PbV2O6 (space group Pnma)
functional: G₀W₀@HSE06
minimum direct energy gap Eg from HSE06-based G₀W₀: 4.14 eV
G0W0 offset of the lowest direct gap above the band gap (HSE06 starting point): 0.19 eV
experimental value: band gap 2.6 eV